Calculated properties

With r2SCAN, harmonic, we obtain for Ba2O12Sr2TlV3 (I41/acd, #142) a r2SCAN-calculated lowest optical vibrational frequency at Γ (minus sign for imaginary modes) of 14 cm⁻¹, a highest Γ-point phonon frequency without LO-TO splitting (r2SCAN) of 870 cm⁻¹, a lowest cell-doubling phonon frequency (r2SCAN, negative if imaginary) of 23 cm⁻¹, a frequency of the leading phonon instability in r²SCAN (negative, 0 if no mode is unstable) of 0 cm⁻¹, a maximum phonon frequency (r2SCAN) of 873 cm⁻¹ and a r2SCAN phonon frequency averaged over all modes of 330 cm⁻¹.

Calculations on CTi (P63/mmc, #194) with r2SCAN, harmonic yield a r2SCAN-calculated lowest optical vibrational frequency at Γ (minus sign for imaginary modes) of 94 cm⁻¹, a highest Γ-point phonon frequency without LO-TO splitting (r2SCAN) of 716 cm⁻¹, a lowest cell-doubling phonon frequency (r2SCAN, negative if imaginary) of 65 cm⁻¹, a frequency of the leading phonon instability in r²SCAN (negative, 0 if no mode is unstable) of 0 cm⁻¹, a maximum phonon frequency (r2SCAN) of 716 cm⁻¹ and a r2SCAN phonon frequency averaged over all modes of 417 cm⁻¹.

Calculations on Hf2LiP6Ta3 (P63/mcm, #193) with r2SCAN, harmonic yield a r2SCAN-calculated lowest optical vibrational frequency at Γ (minus sign for imaginary modes) of 49 cm⁻¹, a highest Γ-point phonon frequency without LO-TO splitting (r2SCAN) of 405 cm⁻¹, a lowest cell-doubling phonon frequency (r2SCAN, negative if imaginary) of 39 cm⁻¹, a frequency of the leading phonon instability in r²SCAN (negative, 0 if no mode is unstable) of 0 cm⁻¹, a maximum phonon frequency (r2SCAN) of 406 cm⁻¹ and a r2SCAN phonon frequency averaged over all modes of 237 cm⁻¹.

With r2SCAN, harmonic, we obtain for ordered Hf0.5Zr0.5Al3 (I4mm, #107) a r2SCAN-calculated lowest optical vibrational frequency at Γ (minus sign for imaginary modes) of 127 cm⁻¹, a highest Γ-point phonon frequency without LO-TO splitting (r2SCAN) of 343 cm⁻¹, a lowest cell-doubling phonon frequency (r2SCAN, negative if imaginary) of 70 cm⁻¹, a frequency of the leading phonon instability in r²SCAN (negative, 0 if no mode is unstable) of 0 cm⁻¹, a maximum phonon frequency (r2SCAN) of 374 cm⁻¹ and a r2SCAN phonon frequency averaged over all modes of 237 cm⁻¹.

With r2SCAN+rVV10, harmonic, we obtain for Na2N (Fmm2) a r2SCAN-calculated lowest optical vibrational frequency at Γ (minus sign for imaginary modes) of -52 cm⁻¹, a highest Γ-point phonon frequency without LO-TO splitting (r2SCAN) of 1890 cm⁻¹, a lowest cell-doubling phonon frequency (r2SCAN, negative if imaginary) of -127 cm⁻¹, a largest imaginary phonon frequency from dispersion-corrected r2SCAN (given as negative, 0 if none) of -127 cm⁻¹ and a maximum phonon frequency (r2SCAN) of 1890 cm⁻¹.

With r2SCAN+rVV10, harmonic, we obtain for Cl3NaSn (R3c, #161) a r2SCAN-calculated lowest optical vibrational frequency at Γ (minus sign for imaginary modes) of 48 cm⁻¹, a highest Γ-point phonon frequency without LO-TO splitting (r2SCAN) of 253 cm⁻¹, a lowest cell-doubling phonon frequency (r2SCAN, negative if imaginary) of 14 cm⁻¹, a frequency of the leading phonon instability in r²SCAN (negative, 0 if no mode is unstable) of 0 cm⁻¹, a maximum phonon frequency (r2SCAN) of 260 cm⁻¹ and a r2SCAN phonon frequency averaged over all modes of 132 cm⁻¹.

With r2SCAN+rVV10, harmonic, we obtain for CdGa2GeAs4 (I-42m) a r2SCAN-calculated lowest optical vibrational frequency at Γ (minus sign for imaginary modes) of 60 cm⁻¹, a highest Γ-point phonon frequency without LO-TO splitting (r2SCAN) of 274 cm⁻¹, a lowest cell-doubling phonon frequency (r2SCAN, negative if imaginary) of 48 cm⁻¹, a frequency of the leading phonon instability in r²SCAN (negative, 0 if no mode is unstable) of 0 cm⁻¹, a maximum phonon frequency (r2SCAN) of 282 cm⁻¹ and a r2SCAN phonon frequency averaged over all modes of 171 cm⁻¹.

With r2SCAN, harmonic, we obtain for La3Mg (P4/mmm, #123) a r2SCAN-calculated lowest optical vibrational frequency at Γ (minus sign for imaginary modes) of 52 cm⁻¹, a highest Γ-point phonon frequency without LO-TO splitting (r2SCAN) of 191 cm⁻¹, a lowest cell-doubling phonon frequency (r2SCAN, negative if imaginary) of -28 cm⁻¹, a frequency of the leading phonon instability in r²SCAN (negative, 0 if no mode is unstable) of -28 cm⁻¹ and a maximum phonon frequency (r2SCAN) of 194 cm⁻¹.

Calculations on layered LiO2Ti (R-3m, #166) with r2SCAN, harmonic yield a r2SCAN-calculated lowest optical vibrational frequency at Γ (minus sign for imaginary modes) of 227 cm⁻¹, a highest Γ-point phonon frequency without LO-TO splitting (r2SCAN) of 592 cm⁻¹, a lowest cell-doubling phonon frequency (r2SCAN, negative if imaginary) of 88 cm⁻¹, a frequency of the leading phonon instability in r²SCAN (negative, 0 if no mode is unstable) of 0 cm⁻¹, a maximum phonon frequency (r2SCAN) of 669 cm⁻¹ and a r2SCAN phonon frequency averaged over all modes of 347 cm⁻¹.

With r2SCAN+rVV10, harmonic, we obtain for RbPbAu3Si2Te6 (P312) a r2SCAN-calculated lowest optical vibrational frequency at Γ (minus sign for imaginary modes) of -10 cm⁻¹, a highest Γ-point phonon frequency without LO-TO splitting (r2SCAN) of 459 cm⁻¹, a lowest cell-doubling phonon frequency (r2SCAN, negative if imaginary) of 7 cm⁻¹, a frequency of the leading phonon instability in r²SCAN (negative, 0 if no mode is unstable) of -10 cm⁻¹ and a maximum phonon frequency (r2SCAN) of 459 cm⁻¹.

Calculations on Au4Cu9Sr (I4/mcm, #140) with r2SCAN, harmonic yield a r2SCAN-calculated lowest optical vibrational frequency at Γ (minus sign for imaginary modes) of 58 cm⁻¹, a highest Γ-point phonon frequency without LO-TO splitting (r2SCAN) of 258 cm⁻¹, a lowest cell-doubling phonon frequency (r2SCAN, negative if imaginary) of 38 cm⁻¹, a frequency of the leading phonon instability in r²SCAN (negative, 0 if no mode is unstable) of 0 cm⁻¹, a maximum phonon frequency (r2SCAN) of 258 cm⁻¹ and a r2SCAN phonon frequency averaged over all modes of 134 cm⁻¹.

Calculations on AgS2Y (P-3m1, #164) (element: Ag) with r2SCAN+rVV10, harmonic yield a r2SCAN-calculated lowest optical vibrational frequency at Γ (minus sign for imaginary modes) of 30 cm⁻¹, a highest Γ-point phonon frequency without LO-TO splitting (r2SCAN) of 284 cm⁻¹, a lowest cell-doubling phonon frequency (r2SCAN, negative if imaginary) of 19 cm⁻¹, a frequency of the leading phonon instability in r²SCAN (negative, 0 if no mode is unstable) of 0 cm⁻¹, a maximum phonon frequency (r2SCAN) of 328 cm⁻¹ and a r2SCAN phonon frequency averaged over all modes of 163 cm⁻¹.

With r2SCAN+rVV10, harmonic, we obtain for Ge2N10Sc2Ti5 (P-3m1, #164) a r2SCAN-calculated lowest optical vibrational frequency at Γ (minus sign for imaginary modes) of 53 cm⁻¹, a highest Γ-point phonon frequency without LO-TO splitting (r2SCAN) of 851 cm⁻¹, a lowest cell-doubling phonon frequency (r2SCAN, negative if imaginary) of 22 cm⁻¹, a frequency of the leading phonon instability in r²SCAN (negative, 0 if no mode is unstable) of 0 cm⁻¹, a maximum phonon frequency (r2SCAN) of 851 cm⁻¹ and a r2SCAN phonon frequency averaged over all modes of 417 cm⁻¹.

With r2SCAN, harmonic, we obtain for Hf2Ti3GeO12 (P-1) a r2SCAN-calculated lowest optical vibrational frequency at Γ (minus sign for imaginary modes) of 70 cm⁻¹, a highest Γ-point phonon frequency without LO-TO splitting (r2SCAN) of 870 cm⁻¹, a lowest cell-doubling phonon frequency (r2SCAN, negative if imaginary) of 40 cm⁻¹, a frequency of the leading phonon instability in r²SCAN (negative, 0 if no mode is unstable) of 0 cm⁻¹, a maximum phonon frequency (r2SCAN) of 870 cm⁻¹ and a r2SCAN phonon frequency averaged over all modes of 398 cm⁻¹.

Calculations on Zn2CoMn9N12 (Fmmm) with r2SCAN, harmonic yield a r2SCAN-calculated lowest optical vibrational frequency at Γ (minus sign for imaginary modes) of 129 cm⁻¹, a highest Γ-point phonon frequency without LO-TO splitting (r2SCAN) of 627 cm⁻¹, a lowest cell-doubling phonon frequency (r2SCAN, negative if imaginary) of 75 cm⁻¹, a frequency of the leading phonon instability in r²SCAN (negative, 0 if no mode is unstable) of 0 cm⁻¹, a maximum phonon frequency (r2SCAN) of 629 cm⁻¹ and a r2SCAN phonon frequency averaged over all modes of 326 cm⁻¹.

Calculations on C6Ca (P6/mmm, #191) with r2SCAN, harmonic yield a r2SCAN-calculated lowest optical vibrational frequency at Γ (minus sign for imaginary modes) of 139 cm⁻¹, a highest Γ-point phonon frequency without LO-TO splitting (r2SCAN) of 1443 cm⁻¹, a lowest cell-doubling phonon frequency (r2SCAN, negative if imaginary) of 62 cm⁻¹, a frequency of the leading phonon instability in r²SCAN (negative, 0 if no mode is unstable) of 0 cm⁻¹, a maximum phonon frequency (r2SCAN) of 1460 cm⁻¹ and a r2SCAN phonon frequency averaged over all modes of 743 cm⁻¹. In the lab, C6Ca (rhombohedral stage-1 intercalation compound, R-3m) shows a highest zone-centre phonon of 1508 cm⁻¹ (5 K, polarized Raman).

With r2SCAN, harmonic, we obtain for Pr2ZnNiO6 (P21/c) (element: Ni) a r2SCAN-calculated lowest optical vibrational frequency at Γ (minus sign for imaginary modes) of 69 cm⁻¹, a highest Γ-point phonon frequency without LO-TO splitting (r2SCAN) of 652 cm⁻¹, a lowest cell-doubling phonon frequency (r2SCAN, negative if imaginary) of 53 cm⁻¹, a frequency of the leading phonon instability in r²SCAN (negative, 0 if no mode is unstable) of 0 cm⁻¹, a maximum phonon frequency (r2SCAN) of 673 cm⁻¹ and a r2SCAN phonon frequency averaged over all modes of 329 cm⁻¹.

Calculations on GeNi3 (Pmmn, #59) with r2SCAN, harmonic yield a r2SCAN-calculated lowest optical vibrational frequency at Γ (minus sign for imaginary modes) of 113 cm⁻¹, a highest Γ-point phonon frequency without LO-TO splitting (r2SCAN) of 298 cm⁻¹, a lowest cell-doubling phonon frequency (r2SCAN, negative if imaginary) of 38 cm⁻¹, a frequency of the leading phonon instability in r²SCAN (negative, 0 if no mode is unstable) of 0 cm⁻¹, a maximum phonon frequency (r2SCAN) of 298 cm⁻¹ and a r2SCAN phonon frequency averaged over all modes of 189 cm⁻¹.

With r2SCAN+rVV10, harmonic, we obtain for Ba2Bi2Ca (Pnma, #62) a r2SCAN-calculated lowest optical vibrational frequency at Γ (minus sign for imaginary modes) of 19 cm⁻¹, a highest Γ-point phonon frequency without LO-TO splitting (r2SCAN) of 197 cm⁻¹, a lowest cell-doubling phonon frequency (r2SCAN, negative if imaginary) of 4 cm⁻¹, a frequency of the leading phonon instability in r²SCAN (negative, 0 if no mode is unstable) of 0 cm⁻¹, a maximum phonon frequency (r2SCAN) of 203 cm⁻¹ and a r2SCAN phonon frequency averaged over all modes of 86 cm⁻¹.

Calculations on NaNiF3 (Cmcm) with harmonic phonons (r2SCAN, with PBEsol+U's Born charges) yield a r2SCAN-calculated lowest optical vibrational frequency at Γ (minus sign for imaginary modes) of 95 cm⁻¹, a highest Γ-point phonon frequency without LO-TO splitting (r2SCAN) of 488 cm⁻¹, a lowest cell-doubling phonon frequency (r2SCAN, negative if imaginary) of 56 cm⁻¹, a frequency of the leading phonon instability in r²SCAN (negative, 0 if no mode is unstable) of 0 cm⁻¹, a maximum phonon frequency (r2SCAN) of 543 cm⁻¹ and a r2SCAN phonon frequency averaged over all modes of 263 cm⁻¹.

Calculations on Mn2N3Ni (Immm, #71) with r2SCAN, harmonic yield a r2SCAN-calculated lowest optical vibrational frequency at Γ (minus sign for imaginary modes) of 183 cm⁻¹, a highest Γ-point phonon frequency without LO-TO splitting (r2SCAN) of 524 cm⁻¹, a lowest cell-doubling phonon frequency (r2SCAN, negative if imaginary) of 150 cm⁻¹, a frequency of the leading phonon instability in r²SCAN (negative, 0 if no mode is unstable) of 0 cm⁻¹, a maximum phonon frequency (r2SCAN) of 547 cm⁻¹ and a r2SCAN phonon frequency averaged over all modes of 331 cm⁻¹.

Calculations on In2MoSe10Ta4 (P-3m1, #164) with r2SCAN+rVV10, harmonic yield a r2SCAN-calculated lowest optical vibrational frequency at Γ (minus sign for imaginary modes) of -18 cm⁻¹, a highest Γ-point phonon frequency without LO-TO splitting (r2SCAN) of 280 cm⁻¹, a lowest cell-doubling phonon frequency (r2SCAN, negative if imaginary) of -287 cm⁻¹, a largest imaginary phonon frequency from dispersion-corrected r2SCAN (given as negative, 0 if none) of -287 cm⁻¹ and a maximum phonon frequency (r2SCAN) of 280 cm⁻¹.

With r2SCAN, harmonic, we obtain for Co5Pt (Cmmm, #65) a r2SCAN-calculated lowest optical vibrational frequency at Γ (minus sign for imaginary modes) of 132 cm⁻¹, a highest Γ-point phonon frequency without LO-TO splitting (r2SCAN) of 259 cm⁻¹, a lowest cell-doubling phonon frequency (r2SCAN, negative if imaginary) of 85 cm⁻¹, a frequency of the leading phonon instability in r²SCAN (negative, 0 if no mode is unstable) of 0 cm⁻¹, a maximum phonon frequency (r2SCAN) of 268 cm⁻¹ and a r2SCAN phonon frequency averaged over all modes of 185 cm⁻¹.

With r2SCAN, harmonic, we obtain for BaGaMgNaSe4 (I-4, #82) a r2SCAN-calculated lowest optical vibrational frequency at Γ (minus sign for imaginary modes) of 72 cm⁻¹, a highest Γ-point phonon frequency without LO-TO splitting (r2SCAN) of 297 cm⁻¹, a lowest cell-doubling phonon frequency (r2SCAN, negative if imaginary) of 37 cm⁻¹, a frequency of the leading phonon instability in r²SCAN (negative, 0 if no mode is unstable) of 0 cm⁻¹, a maximum phonon frequency (r2SCAN) of 326 cm⁻¹ and a r2SCAN phonon frequency averaged over all modes of 146 cm⁻¹.

Calculations on Ge3Mg2O8 (C2/m, #12) with r2SCAN, harmonic yield a r2SCAN-calculated lowest optical vibrational frequency at Γ (minus sign for imaginary modes) of 176 cm⁻¹, a highest Γ-point phonon frequency without LO-TO splitting (r2SCAN) of 770 cm⁻¹, a lowest cell-doubling phonon frequency (r2SCAN, negative if imaginary) of 35 cm⁻¹, a frequency of the leading phonon instability in r²SCAN (negative, 0 if no mode is unstable) of 0 cm⁻¹, a maximum phonon frequency (r2SCAN) of 794 cm⁻¹ and a r2SCAN phonon frequency averaged over all modes of 427 cm⁻¹.

Calculations on Cu3In6SiTe13Tl (P1, #1) with r2SCAN+rVV10, harmonic yield a r2SCAN-calculated lowest optical vibrational frequency at Γ (minus sign for imaginary modes) of 17 cm⁻¹, a highest Γ-point phonon frequency without LO-TO splitting (r2SCAN) of 359 cm⁻¹, a lowest cell-doubling phonon frequency (r2SCAN, negative if imaginary) of 15 cm⁻¹, a frequency of the leading phonon instability in r²SCAN (negative, 0 if no mode is unstable) of 0 cm⁻¹, a maximum phonon frequency (r2SCAN) of 362 cm⁻¹ and a r2SCAN phonon frequency averaged over all modes of 115 cm⁻¹.

Calculations on MoSiTc (P-62m, #189) with r2SCAN, harmonic yield a r2SCAN-calculated lowest optical vibrational frequency at Γ (minus sign for imaginary modes) of 35 cm⁻¹, a highest Γ-point phonon frequency without LO-TO splitting (r2SCAN) of 422 cm⁻¹, a lowest cell-doubling phonon frequency (r2SCAN, negative if imaginary) of -111 cm⁻¹, a frequency of the leading phonon instability in r²SCAN (negative, 0 if no mode is unstable) of -111 cm⁻¹ and a maximum phonon frequency (r2SCAN) of 463 cm⁻¹.

With r2SCAN, harmonic, we obtain for HSiY (Cmcm, #63) a r2SCAN-calculated lowest optical vibrational frequency at Γ (minus sign for imaginary modes) of 140 cm⁻¹, a highest Γ-point phonon frequency without LO-TO splitting (r2SCAN) of 909 cm⁻¹, a lowest cell-doubling phonon frequency (r2SCAN, negative if imaginary) of 98 cm⁻¹, a frequency of the leading phonon instability in r²SCAN (negative, 0 if no mode is unstable) of 0 cm⁻¹, a maximum phonon frequency (r2SCAN) of 977 cm⁻¹ and a r2SCAN phonon frequency averaged over all modes of 450 cm⁻¹.

Calculations on CdTe2 (Pa-3, #205) (element: Te) with r2SCAN+rVV10, harmonic yield a r2SCAN-calculated lowest optical vibrational frequency at Γ (minus sign for imaginary modes) of 30 cm⁻¹, a highest Γ-point phonon frequency without LO-TO splitting (r2SCAN) of 185 cm⁻¹, a lowest cell-doubling phonon frequency (r2SCAN, negative if imaginary) of 29 cm⁻¹, a frequency of the leading phonon instability in r²SCAN (negative, 0 if no mode is unstable) of 0 cm⁻¹, a maximum phonon frequency (r2SCAN) of 185 cm⁻¹ and a r2SCAN phonon frequency averaged over all modes of 92 cm⁻¹.

Calculations on Ta3Tc (P4/mmm, #123) (element: Tc) with r2SCAN, harmonic yield a r2SCAN-calculated lowest optical vibrational frequency at Γ (minus sign for imaginary modes) of 121 cm⁻¹, a highest Γ-point phonon frequency without LO-TO splitting (r2SCAN) of 230 cm⁻¹, a lowest cell-doubling phonon frequency (r2SCAN, negative if imaginary) of 59 cm⁻¹, a frequency of the leading phonon instability in r²SCAN (negative, 0 if no mode is unstable) of 0 cm⁻¹, a maximum phonon frequency (r2SCAN) of 243 cm⁻¹ and a r2SCAN phonon frequency averaged over all modes of 158 cm⁻¹.

With r2SCAN, harmonic, we obtain for BPt2 (Pnnm, #58) a r2SCAN-calculated lowest optical vibrational frequency at Γ (minus sign for imaginary modes) of 69 cm⁻¹, a highest Γ-point phonon frequency without LO-TO splitting (r2SCAN) of 587 cm⁻¹, a lowest cell-doubling phonon frequency (r2SCAN, negative if imaginary) of 36 cm⁻¹, a frequency of the leading phonon instability in r²SCAN (negative, 0 if no mode is unstable) of 0 cm⁻¹, a maximum phonon frequency (r2SCAN) of 651 cm⁻¹ and a r2SCAN phonon frequency averaged over all modes of 238 cm⁻¹.

Calculations on B10BePa2 (Cmmm, #65) with r2SCAN, harmonic yield a r2SCAN-calculated lowest optical vibrational frequency at Γ (minus sign for imaginary modes) of 104 cm⁻¹, a highest Γ-point phonon frequency without LO-TO splitting (r2SCAN) of 1286 cm⁻¹, a lowest cell-doubling phonon frequency (r2SCAN, negative if imaginary) of 82 cm⁻¹, a frequency of the leading phonon instability in r²SCAN (negative, 0 if no mode is unstable) of 0 cm⁻¹, a maximum phonon frequency (r2SCAN) of 1286 cm⁻¹ and a r2SCAN phonon frequency averaged over all modes of 569 cm⁻¹.